SnZnSe2 [Cm] was studied in PBEsol, where its V/N equals 27.0 Å³ per atom.
TaGeSb [P4/nmm] was studied in r2SCAN, where its formation energy equals -0.20 eV atom⁻¹.
Within SOGGA11, zinc blende beryllium selenide [F-43m] (at 5 GPa) (remark: without LO-TO splitting) is found to have a maximum zone-center phonon frequency (no LO-TO splitting) of 550 cm^-1. As measured, BeSe (F-43m) has a highest zone-centre phonon of 501 cm⁻¹ (film, Raman scattering).
Within HSE06, SrPdF6 [Fm-3m] is found to have a formation energy of -2.42 eV atom⁻¹.
Within r2SCAN+D3(BJ)-ATM, Zn3InAlS6 [R3m] is found to have a formation energy of -0.95 eV atom⁻¹.
ordered LuIn1.5Ga1.5N4 [P3m1] (on the lattice of Sc2In3Ga3N8) was studied in HSE06, where its lowest zone-center optical phonon frequency (negative if imaginary) equals 31.83 cm^-1.
Within PBEsol0, ordered Mg0.4Cd0.2Zn0.4S [R3m] is found to have a calculated smallest valence-to-conduction band gap at the same k-point of 3.699 eV.
Within r2SCAN, ZrTiVS6 [P3m1] (remark: doubtful: it includes the strain energy of another functional's geometry) is found to have a formation energy of -1.41 eV atom⁻¹.
Within r2SCAN, YCO3F [P-62m] (remark: doubtful: two programs disagree under PBEsol) is found to have a calculated electronic band gap of 5.30 eV.
Within HSE06, HfNb2Mo3 [Amm2] is found to have a near-Fermi-level density of states (DOS, window half-width ≈ 0.2 eV) of 0.737 states/eV per atom.
Within r2SCAN, MgIn2GeN4 [I-42m] is found to have a formation energy of -0.38 eV atom⁻¹.
V3Pd2 [I4/mmm] was studied in PET-MAD-S 1.6 (machine-learned potential), where its V/N equals 13.9 Å³ per atom.